{"formula": "cubic SeBr4", "sg": "I-43m", "xc": "HSE06", "computed E_gap [eV]": 3.0}
{"formula": "rhombohedral Cs2Fe2O3F2", "sg": "R32", "xc": "r2SCAN", "largest atomic magnetic moment [μB]": 3.50, "μ_0M_s [T]": 0.00, "min(E_non-FM) − EFM [meV per magnetic atom]": -420}
{"formula": "rhombohedral ErPt2Al intermetallic", "sg": "R-3m", "xc": "PBE", "D_calc [g/cm³]": 13.53, "total density of states (TDOS) at EF [per eV per atom]": 0.31}
{"formula": "monoclinic Ni2SbP3", "sg": "Pc", "xc": "mBJ", "computed difference between the lowest direct gap and the fundamental band gap in mBJ [eV]": 0.09}
{"formula": "cubic calcium lanthanum manganese hydride CaLaMnH6", "sg": "F-43m", "xc": "PBE", "net magnetization [μB/atom]": 0.0}
{"formula": "orthorhombic zirconium iridium hydride ZrIrH", "sg": "Cmcm", "xc": "r2SCAN", "net magnetization [μB/atom]": 0.0}
{"formula": "cubic barium vanadium tungsten oxide Ba2VWO6", "sg": "Fm-3m", "xc": "r2SCAN+U", "enthalpy of formation [eV/atom]": -2.8}
{"formula": "orthorhombic potassium cobalt chloride KCoCl4", "sg": "F222", "xc": "r2SCAN+U", "computed minimum direct band gap [eV]": 1.71}
{"formula": "cubic Fe5Ir3 intermetallic", "sg": "Im-3m", "xc": "r2SCAN", "net magnetization [μB/atom]": 2.3}
{"formula": "monoclinic copper titanium oxide Cu3TiO4", "sg": "C2/m", "xc": "r2SCAN", "net magnetization [μB/atom]": 0.0}
{"formula": "orthorhombic CdSnSeBr2", "sg": "Pnma", "xc": "HSE06", "computed minimum direct band gap [eV]": 2.14}
{"formula": "hexagonal VRh3 intermetallic", "sg": "P6_3/mmc", "xc": "r2SCAN", "elastic shear modulus [GPa]": 139.1, "tensile modulus [GPa]": 358}
{"formula": "Sr2CuTaO6", "sg": "Fm-3m", "xc": "PBE", "D_calc [g/cm³]": 6.78, "E_hull (compound itself excluded from the hull) [meV/atom]": 76, "E_coh per atom [eV/atom]": 5.70}
{"formula": "hexagonal niobium indium lead sulfide Nb2In2Pb13S3", "sg": "P-6m2", "xc": "r2SCAN", "net magnetization [μB/atom]": 0.0}
{"formula": "Na3LiGe2O6", "sg": "P1", "xc": "r2SCAN", "D_calc [g/cm³]": 3.37, "E_hull (compound itself excluded from the hull) [meV/atom]": 16, "E_coh per atom [eV/atom]": 4.45}
{"formula": "HfCo3B", "sg": "P4/mbm", "xc": "r2SCAN", "mean atomic volume [Å^3/atom]": 11}
{"formula": "triclinic potassium rhenium iodide KReI6", "sg": "P-1", "xc": "r2SCAN+rVV10", "remark": "the magnetic order is undecided", "largest atomic magnetic moment [μB]": 1.84, "μ_0M_s [T]": 0.08, "magnitude of the spin polarization at the Fermi level [%]": 32, "min(E_non-FM) − EFM [meV per magnetic atom]": 3.2}
{"formula": "Rb2Hg3O4", "sg": "Ibam", "xc": "r2SCAN", "net magnetization [μB/atom]": 0.0}
{"formula": "rhombohedral BaTiO3", "experiment": "BaTiO3 (P4mm): band gap 3.23 eV", "xc": "r2SCANh", "computed E_gap [eV]": 3.8}
{"formula": "LiCaPtSb", "sg": "F-43m", "xc": "PBE", "mean atomic volume [Å^3/atom]": 21}
{"formula": "trigonal SbSeI", "sg": "P3m1", "experiment": "SbSeI (Pnma): optical gap 1.63 eV (optical absorption)", "xc": "HSE06", "computed E_gap [eV]": 1.6}
{"formula": "triclinic silver palladium molybdenum chloride Ag3Pd2Mo2Cl13", "sg": "P-1", "xc": "r2SCAN+U+rVV10", "enthalpy of formation [eV/atom]": -0.8}
{"formula": "Mn3Cu4Be2Bi", "sg": "P4/nmm", "xc": "r2SCAN+rVV10", "D_calc [g/cm³]": 7.80, "E_hull (compound itself excluded from the hull) [meV/atom]": 117, "E_coh per atom [eV/atom]": 3.70, "total density of states (TDOS) at EF [per eV per atom]": 0.44}
{"formula": "monoclinic CsHgBO3", "sg": "C2/c", "xc": "HSE06", "computed E_gap [eV]": 3.5}
{"formula": "orthorhombic calcium lanthanum yttrium oxide CaLaYO4", "sg": "Cmc2_1", "xc": "r2SCAN", "net magnetization [μB/atom]": 0.0}
{"formula": "orthorhombic Li3MnPS", "sg": "I2_12_12_1", "xc": "r2SCAN", "maximal altermagnetic spin-splitting energy [eV]": 0.53, "average altermagnetic (AM) splitting of opposite-spin bands [eV]": 0.153, "energy gain of the most stable altermagnetic configuration over the lowest non-altermagnetic one [meV per magnetic atom]": 20.5}
{"formula": "triclinic LaBi3O4Te2", "sg": "P-1", "xc": "r2SCAN+D4", "net magnetization [μB/atom]": 0.0}
{"formula": "tetragonal CeAu4In2 intermetallic", "sg": "I4/mmm", "xc": "PBE", "mean atomic volume [Å^3/atom]": 21}
{"formula": "hexagonal rubidium niobium chloride RbNbCl3", "sg": "P6_3/mmc", "xc": "PBE", "net magnetization [μB/atom]": 0.0}
{"formula": "trigonal Sc3Zr3N2S4", "sg": "P3m1", "xc": "r2SCAN", "mean atomic volume [Å^3/atom]": 16}
{"formula": "triclinic iron oxide Fe5O6", "sg": "P-1", "xc": "r2SCAN+U", "computed E_gap [eV]": 1.4}
{"formula": "tetragonal lithium gallium sulfide LiGaS2", "sg": "I-42d", "experiment": "LiGaS2 (orthorhombic Pna21): band gap 4.15 eV (single crystal, optical absorption)", "xc": "r2SCANh", "computed E_gap [eV]": 4.3}